{"compound": "CrNiCl6", "space_group": "R3", "method": "DFT-PBE", "remark": "not the ground state; doubtful: the run may have ended in a false, metastable or unconverged electronic or spin state", "total magnetic moment per atom [Bohr magnetons per atom]": 0.0}
{"compound": "BaMoP2O8", "space_group": "C2/m", "system": "+2% biaxial strain in the (001) plane, other dimensions held", "method": "DFT (LDA)", "total magnetic moment per atom [Bohr magnetons per atom]": 0.2}
{"compound": "Ti3Co3Si2Ge", "space_group": "P-6", "method": "DFT-PBEsol", "total magnetic moment per atom [Bohr magnetons per atom]": 0.0}
{"compound": "ScNi3", "space_group": "Pm-3m", "system": "on the lattice of ScPd3", "method": "DFT (LDA)", "total magnetic moment per atom [Bohr magnetons per atom]": 0.1}
{"compound": "layered Li2MnO3", "space_group": "C2/m", "method": "PBE+U", "total magnetic moment per atom [Bohr magnetons per atom]": 0.0}
{"compound": "LiCo6B4", "space_group": "P-6m2", "system": "using the LiCo6P4 cell parameters", "method": "DFT-PBEsol", "remark": "doubtful: a control may not isolate what it is meant to, or may not be quite as described", "total magnetic moment per atom [Bohr magnetons per atom]": 0.4}
{"compound": "PtNi3", "space_group": "Pmmm", "method": "DFT (LDA)", "total magnetic moment per atom [Bohr magnetons per atom]": 0.6, "experiment": "Ni0.75Pt0.25 (alloy): saturation moment per atom 0.44 μB"}
{"compound": "CrSe2", "space_group": "P-3m1", "system": "-3% isotropic strain within the (0001) plane", "method": "DFT (r2SCAN)", "total magnetic moment per atom [Bohr magnetons per atom]": 0.8}
{"compound": "K3Ca2VO6", "space_group": "Fddd", "method": "PBE+U", "total magnetic moment per atom [Bohr magnetons per atom]": 0.0}
{"compound": "MoVS4", "space_group": "P-6m2", "system": "+3% isotropic strain within the (0001) plane", "method": "DFT (LDA)", "total magnetic moment per atom [Bohr magnetons per atom]": 0.0}
{"compound": "kieserite-type H2CoSeO5", "method": "PBE+U", "total magnetic moment per atom [Bohr magnetons per atom]": 0.3}
{"compound": "ilmenite-type MnSnO3", "space_group": "R-3", "system": "+0.75% shear strain between [11-20] and [0001]", "method": "DFT-PBEsol", "remark": "not the ground state", "total magnetic moment per atom [Bohr magnetons per atom]": 1.0}
{"compound": "hexagonal GdCl3", "method": "DFT (r2SCAN)", "total magnetic moment per atom [Bohr magnetons per atom]": 1.8, "experiment": "saturation moment per atom 1.75 μB"}
{"compound": "MnPSe3", "space_group": "R-3", "system": "at 4 GPa", "method": "hybrid DFT (HSE06)", "total magnetic moment per atom [Bohr magnetons per atom]": 0.0}
{"compound": "Ba2FeTaO6", "space_group": "P4/mmm", "method": "DFT-PBEsol", "total magnetic moment per atom [Bohr magnetons per atom]": 0.4}
{"compound": "tetragonal MoO2", "method": "hybrid DFT (HSE06)", "total magnetic moment per atom [Bohr magnetons per atom]": 0.7}
{"compound": "CoNiAl2", "space_group": "P4/mmm", "system": "-1.2% biaxial strain in the (110) plane", "method": "DFT-PBE", "total magnetic moment per atom [Bohr magnetons per atom]": 0.1}
{"compound": "MnSbS3", "space_group": "R-3", "system": "-2.4% isotropic strain within the (0001) plane", "method": "r2SCAN+rVV10", "total magnetic moment per atom [Bohr magnetons per atom]": 0.0}
{"compound": "Nb2MnB2", "space_group": "P4/mbm", "system": "ferromagnetic order", "method": "DFT-PBEsol", "total magnetic moment per atom [Bohr magnetons per atom]": 0.1}
{"compound": "NdYLu2O6", "space_group": "R32", "method": "hybrid DFT (HSE06)", "total magnetic moment per atom [Bohr magnetons per atom]": 0.3}
{"compound": "rhombohedral BiFeO3", "system": "+1.6% [0001] uniaxial strain", "method": "DFT-PBE", "remark": "not the ground state", "total magnetic moment per atom [Bohr magnetons per atom]": 0.8, "experiment": "BiFeO3 (perovskite): saturation moment per atom 0.01 μB (in a saturating field, 5 K, weak ferromagnetism of canted antiferromagnet, epitaxial film, SQUID magnetometry)"}
{"compound": "EuNi2GaSi", "space_group": "I4mm", "method": "DFT-PBE", "total magnetic moment per atom [Bohr magnetons per atom]": 1.4}
{"compound": "CoI2", "space_group": "P4/mmm", "method": "SCAN", "remark": "not the ground state", "total magnetic moment per atom [Bohr magnetons per atom]": 0.9}
{"compound": "ilmenite NiTiO3", "space_group": "R-3", "system": "+2.4% strain along [1-100], no Poisson relaxation", "method": "DFT-PBE", "total magnetic moment per atom [Bohr magnetons per atom]": 0.4, "experiment": "unstrained NiTiO3 (R-3): saturation moment per atom 0.446 μB (in a saturating field, 1.5 K, pulsed-field magnetisation)"}
{"compound": "V2SbTe2", "space_group": "P63/mmc", "method": "DFT (r2SCAN)", "total magnetic moment per atom [Bohr magnetons per atom]": 0.6}
{"compound": "Ti3CrN4", "space_group": "Pm-3m", "method": "DFT (r2SCAN)", "total magnetic moment per atom [Bohr magnetons per atom]": 0.3}
{"compound": "Heusler Ni2MnIn", "method": "LDA (VWN)", "total magnetic moment per atom [Bohr magnetons per atom]": 1.0, "experiment": "saturation moment per atom 1.1 μB"}
{"compound": "xifengite (Fe5Si3)", "method": "DFT-PBE", "total magnetic moment per atom [Bohr magnetons per atom]": 0.9, "experiment": "saturation moment per atom 0.606 μB (D8_8 (Mn5Si3 type), 0 K)"}
{"compound": "FeCoAl2As2", "space_group": "R-3m", "system": "-1% biaxial strain in the (11-20) plane", "method": "DFT-PBE", "total magnetic moment per atom [Bohr magnetons per atom]": 0.1}
{"compound": "MnCoP", "space_group": "Pnma", "method": "DFT-PBE", "total magnetic moment per atom [Bohr magnetons per atom]": 1.0, "experiment": "saturation moment per atom 1 μB (approximate)"}
{"compound": "SrCoF5", "space_group": "C2/c", "method": "PBE+U", "total magnetic moment per atom [Bohr magnetons per atom]": 0.0}
{"compound": "Mn3Ge", "space_group": "Pm-3m", "system": "on the lattice of Ni3Ge", "method": "BLYP", "total magnetic moment per atom [Bohr magnetons per atom]": 1.3, "experiment": "unstrained Mn3Ge (D0_22, I4/mmm): saturation moment per atom 0.23 μB (298 K, composition Mn3.4Ge)"}